Simulation summary

Ga2CuAgO4 [No. 187]
functional: DFT (PBEsol)
lattice parameter a: 2.981 Å
c lattice constant: 11.89 Å

YScO3 (100) surface [No. 12], 11.6 Å thick
functional: DFT (PBEsol)
ionization potential: 5.98 eV

Zr2NbCN2 [Imm2], (010) surface, 9.1 Å film
functional: SevenNet-l3i5 (machine-learned potential)
surface energy per unit area: 1.38 J m⁻²

Ti2TaVSi4 [Pmmm]
functional: vdW-DF
electronic density of states near the Fermi level (within about 0.4 eV): 0.619 states/eV per atom

InGaSe2 [R3m]
functional: PBE+D3
hole conductivity effective mass (directional harmonic mean): 0.114 mₑ

Ca3SiO [No. 74]
functional: DFT (PBEsol)
density ρ: 2.697 g/cm³
mean nearest-neighbour (NN) spacing: 2.485 Å
lattice parameter a: 6.583 Å
unit-cell parameter b: 9.309 Å
c lattice constant: 6.604 Å
mean bond length at the Si site for 12-fold coordination: 3.298 Å
experiment: a = 6.67, b = 9.43, c = 6.67 Å (powder X-ray diffraction, on the paper's own axes)

ferroelectric lithium tantalate [No. 161], V_Ta (q = 0) center, 40 atoms per supercell, pure elements as reference
functional: DFT (PBEsol)
ΔEf: 18.46 eV

NaBiSSe [R3m], (11-20) surface, 8.2 Å film
functional: DFT (PBEsol)
E_vac − E_CBM: 3.18 eV

Bi8O8Te3Se [C2/m]
functional: rev-vdW-DF2
remark: doubtful: it includes the strain energy of another functional's geometry
ΔH_mix relative to Bi2O2Se (I4/mmm) and Bi2O2Te (I4/mmm): 5.327 meV per atom

LiNaO [No. 216]
functional: GW (G0W0 from PBEsol)
theoretical bandgap: 5.11 eV

Al2GaN3 [No. 8], S_N center (site 1 of 6), substituted fraction x = 1/18
functional: rSCAN
theoretical widest gap in the density of states around EF: 3.285 eV
theoretical energy gap between occupied and unoccupied states: 0.000 eV
experiment: Al2GaN3 (alloy, P63mc): band gap = 4.87 eV (film, optical transmittance and reflectance)

WP2 [Cmc21], neutral P vacancy (4-fold site), 36-atom cell, W-rich
functional: DFT (PBE)
remark: doubtful: it includes the strain energy of another functional's geometry
ΔEf: 2.41 eV

Cr2Nb2CN [No. 99]
functional: WC
remark: doubtful: it includes the strain energy of another functional's geometry
E_f: -0.71 eV per atom

Ga2CO (11-20) surface [No. 156], 8.3 Å thick
functional: DFT (PBE)
surface energy per unit area: 1.04 J m⁻²

ordered MoS0.5Se1.5 [No. 10], two-dimensional crystal, 1 layer thick
functional: HSE06@PBE
theoretical min. direct gap: 2.015 eV

GaInS3 [No. 161]
functional: DFT (PBE)
polycrystalline shear modulus in the Voigt-Reuss-Hill approximation: 17.21 GPa
VRH Young's modulus: 47.67 GPa
frequency of the highest optical mode at Γ in the computed cell: 330.9 cm-1
ΔH_mix relative to In2S3 (R-3c) and Ga2S3 (R-3c): 15.84 meV per atom
Voigt-Reuss-Hill Poisson ratio ν_VRH: 0.385
vL (polycrystal): 4.534 km s⁻¹